How well do first-principles methods describe Li3In2 (R-3m)?

Lattice constant c
- calculated, PBEsol: 14.47 Å
- calculated, PBE: 14.63 Å
- calculated, r2SCAN: 14.58 Å
- measured: 14.74 Å (diffraction)

Lattice constant a
- calculated, PBEsol: 4.696 Å
- calculated, PBE: 4.756 Å
- calculated, r2SCAN: 4.729 Å
- measured: 4.74 Å (single crystal, single-crystal X-ray diffraction)
- measured: 4.748 Å (diffraction)

Formation energy
- calculated, r2SCAN: -0.375 eV/atom
- calculated, optB86b-vdW: -0.314 eV/atom
- calculated, PBE: -0.313 eV/atom
- calculated, vdW-DF-C09: -0.317 eV/atom
- calculated, LAK: -0.34 eV/atom
- calculated, PW91: -0.323 eV/atom
- calculated, PET-MAD-S 1.6 (machine-learned potential): -0.381 eV/atom
- calculated, PET-OMat-S (machine-learned potential): -0.321 eV/atom
- calculated, PET-OMAD-S (machine-learned potential): -0.333 eV/atom
- calculated, PBEsol: -0.334 eV/atom
- calculated, SevenNet-0 (machine-learned potential): -0.293 eV/atom
- calculated, AM05: -0.311 eV/atom
- measured: -130.5 kJ/mol, or -0.2705 eV/atom (formation enthalpy, 298 K, solution calorimetry in liquid tin)

Volume
- calculated, PET-MAD-S 1.6 (machine-learned potential): 18.93 Å³/atom
- calculated, LAK: 19.72 Å³/atom
- calculated, optB88-vdW: 19.09 Å³/atom
- calculated, PET-OMat-S (machine-learned potential): 19.03 Å³/atom
- calculated, vdW-DF-C09: 18.84 Å³/atom
- calculated, SevenNet-0 (machine-learned potential): 19.14 Å³/atom
- calculated, RPBE: 19.9 Å³/atom
- calculated, r2SCAN: 18.94 Å³/atom
- calculated, PBEsol: 18.4 Å³/atom
- calculated, MACE-MPA-0 (machine-learned potential): 19.05 Å³/atom
- calculated, PBE: 19.2 Å³/atom
- calculated, AM05: 18.72 Å³/atom
- calculated, PET-OMAD-S (machine-learned potential): 18.42 Å³/atom
- calculated, optB86b-vdW: 18.79 Å³/atom
- measured: 19.18 Å³/atom (diffraction)